DFT results

Task: estimate the DFT (PBEsol) result for the TiP-type hafnium phosphide(11-20) surface (7.3 Å thick film).
Answer: density of states within about 0.2 eV of the Fermi level 0.547 states/eV per atom

Q: What does DFT (PBE) give for cubic Ti$_{2}$MoAl in Fm-3m?
A: The density of states within about 0.2 eV of the Fermi level is 0.702 states/eV per atom and the mean Fermi velocity is 3.205 10⁵ m/s.

Task: estimate the DFT (PBEsol) result for orthorhombic InGaSTe in Pmn2$_{1}$.
Answer: bulk modulus 31 GPa

Task: estimate the DFT-LDA result for a sheet of CdMnCl4 in C2/m (1 layer).
Answer: ionization energy 6.5 eV

Task: estimate the r2SCAN+D3(BJ)-ATM result for a sheet of TiSnS$_{2}$TeSe (remark: doubtful).
Answer: work function 5.7 eV

Q: What does DFT (PBE) give for the orthorhombic Sr$_{4}$PdPb(100) surface in Pmn2$_{1}$ (8.0 Å thick film)?
A: The mean distance to the nearest neighbour is 3.083 Å, the distance between the film's outermost nuclei is 6.012 Å and the shortest distance between two atoms is 2.837 Å.

Q: What does r2SCAN+rVV10 give for spinel cadmium chromium sulfide?
A: The volume is 19 Å³/atom.
As measured, it has a volume of 19.05 Å³/atom (diffraction).

Task: estimate the DFT (r2SCAN) result for IrRu2Fe6Ni3 in Cmmm.
Answer: net magnetic moment 1.9 μB/atom

Q: What does DFT (PBEsol) give for the (11-20) surface of Cu2InScO4 in P-3m1 (6.5 Å film)?
A: The ionization energy is 4.6 eV.

Task: estimate the r2SCAN+rVV10 result for Cd substituting for Li (3-fold site) in hexagonal LiCaSn in P-6m2 (site fraction 1/12).
Answer: substitution energy -0.2 eV

Q: What does AM05 give for monoclinic HfZrTa$_{2}$S$_{8}$ in P2/m?
A: The density of states within about 0.4 eV of the Fermi level is 0.350 states/eV per atom.

Task: estimate the PBE+D3(BJ) result for a (110) film of indium arsenide (InAs) (thickness t ≈ 9 Å).
Answer: electron affinity 4.0 eV

Q: What does DFT (r2SCAN) give for orthorhombic CoNiSi$_{2}$ in Pmn2$_{1}$?
A: The density of states within about 0.4 eV of the Fermi level is 0.313 states/eV per atom.

Q: What does r2SCAN+D3(BJ)-ATM give for I substituting for S (next to 3 Zr) in hexagonal ZrMoS$_{4}$ in P-6m2 ((0001)-oriented, in-plane biaxial strain of -1.6%, 1 of 16 sites doped)?
A: The substitution energy is 0.6 eV.

Task: estimate the DFT-LDA result for the (10-10) surface of NiAgCu2 in P-3m1 (4.6 Å film).
Answer: work function 5.2 eV

Task: estimate the hybrid DFT (HSE06) result for Mg2Cd2Te3Se in C2 (remark: doubtful: it includes the strain energy of another functional's geometry).
Answer: energy of mixing from MgCdTe2 and MgCdSe2 in the I-42d structure 7.883 meV/atom

Task: estimate the DFT-LDA result for the (010) surface of monoclinic silver(II,III) oxide (Ag$_{3}$O$_{4}$) in P2$_{1}$/c (4.6 Å thick film).
Answer: work function 6.7 eV

Q: What does DFT (PBE) give for orthorhombic Ag$_{2}$Cd in Immm?
A: The calculated band gap is 0.0 eV.

Task: estimate the DFT (PBEsol) result for a sheet of tungsten diselenide (WSe$_{2}$).
Answer: ionization energy 5.1 eV

Task: estimate the DFT (r2SCAN) result for a neutral Ge-on-Si antisite in monoclinic GeSi$_{2}$O$_{6}$ in C2 (36-atom cell, μ$_{i}$ = μ$_{i}$(pure element)).
Answer: formation energy 3.8 eV

Q: What does DFT (PBE) give for orthorhombic TiVO$_{4}$ in Cmmm (biaxially strained by +1% in the (001) plane (tetragonal {001}))?
A: The lattice constant a is 6.583 Å, the lattice constant b is 6.644 Å and the lattice constant c is 2.889 Å.

Q: What does r2SCAN+D3(BJ)-ATM give for Nb substituting for Ti (site 1 of 2) in rhombohedral ScTi$_{3}$N$_{4}$ in R-3m (8.33% Nb substitution)?
A: The density of states within about 0.4 eV of the Fermi level is 0.351 states/eV per atom.

Q: What does DFT (PBEsol) give for CsRb3 in Fm-3m?
A: The calculated band gap is 0.0 eV.

Q: What does PBE+D3(BJ) give for a neutral Nb-on-Mo antisite in NbMoSe4 in Cm (36-atom cell)?
A: The mean outward shift of the defect site's first shell of neighbours is 0.035 Å and the largest shift of a host atom is 0.079 Å.